Calculated properties

According to PET-OMat-S (machine-learned potential), Cr₄FeCoAl₆ in Amm2 (remark: not the ground state) has a softest optical mode frequency at q = 0 (negative if unstable) of 102.9 cm⁻¹.
According to DFT (r2SCAN), CoNi₃ in P6̄m2 ((0001)-plane biaxial strain: +1.5%) has a lattice constant a of 2.497 Å, a c lattice constant of 7.998 Å, a mass density of 9.036 g cm⁻³, a ⟨dNN⟩ of 2.459 Å, a shortest Ni–X distance (X in the first shell) of 2.454 Å and a maximum first-shell bond length around nickel of 2.497 Å.
According to G0W0+BSE, CsZnInCl₆ in P312 has a binding energy of the lowest Q = 0 exciton of 1.320 eV, an energy of the first bright exciton of 5.525 eV and a refractive index at 589 nm including excitonic effects of 1.744.
At the DFT (r2SCAN) level, NaAg3HfTe4 in P-43m shows a V/N of 33 Å³/atom.
According to MACE-MPA-0 (machine-learned potential), Fe₃CoPt₂Ni₂ in Pmmm has a Voigt–Reuss–Hill shear modulus of 96.17 GPa, a Hill-averaged Young's modulus of 249.9 GPa, a νH of 0.299, a longitudinal acoustic velocity (polycrystalline average) of 5.301 km/s, a S-wave velocity of the polycrystalline material of 2.836 km/s and an elastic Debye temperature θD of 403.8 K.
At the hybrid DFT (HSE06) level, Mn5Ga2Pb in I-4m2 (remark: not the ground state) shows a formation energy of 0.0 eV per atom.
According to DFT-PBEsol, Ru₄CuPt₃Al₈ in I4/mmm has a formation energy of -0.8 eV per atom.
At the rigid-ion Morse (force field) level, layered lithium chromite (under uniaxial strain of -0.8% in the [0001] direction) (remark: not the ground state; without LO-TO splitting) shows a highest optical phonon frequency at Γ of 783 cm⁻¹. Experimentally, unstrained LiCrO2 (R-3m) has a highest zone-centre phonon of 589 cm⁻¹ (powder, Raman scattering at ambient conditions).
At the DFT-PBEsol level, Ru8GaGe2 in Immm shows a near-Fermi-level density of states (DOS, window half-width ≈ 0.4 eV) of 0.990 states/eV per atom, a Voigt–Reuss–Hill shear modulus of 73.88 GPa, a Hill-averaged Young's modulus of 202.8 GPa, a νH of 0.372, a longitudinal acoustic velocity (polycrystalline average) of 5.692 km/s and a S-wave velocity of the polycrystalline material of 2.569 km/s.
According to hybrid DFT (HSE06), Mn₂CrS₆ in C2/m has a computed bandgap energy of 0.0 eV.
At the DFT-PBEsol level, TaV₂Mo₃ in I4/mmm (lattice parameters set to TaNb₂Mo₃ values) shows a near-Fermi-level density of states (DOS, window half-width ≈ 0.4 eV) of 0.967 states/eV per atom.
At the PET-OMat-S (machine-learned potential) level, Sc₄AgHg₂In in R3̄m shows a C44 of 27.73 GPa, a νH of 0.317, a longitudinal acoustic velocity (polycrystalline average) of 3.880 km/s, a S-wave velocity of the polycrystalline material of 2.009 km/s and an elastic Debye temperature θD of 239.9 K.
At the DFT (r2SCAN) level, rock-salt stannous selenide in Fm3̄m ((111)-plane biaxial strain: +2.25%) shows a computed bandgap energy of 0.0 eV. When unstrained SnSe (α, Pnma) is measured, the band gap is 0.86 eV.
According to vdW-DF2, TaPb₂ in Fddd has a near-Fermi-level density of states (DOS, window half-width ≈ 0.4 eV) of 0.557 states/eV per atom.
At the WC level, YAlCu₂O₂Se₂ in P4mm shows a near-Fermi-level density of states (DOS, window half-width ≈ 0.2 eV) of 0.092 states/eV per atom.
At the DFT (LDA) level, AuIn₃P₂Te₂ in P4̄m2 shows a V/N of 28 Å³/atom.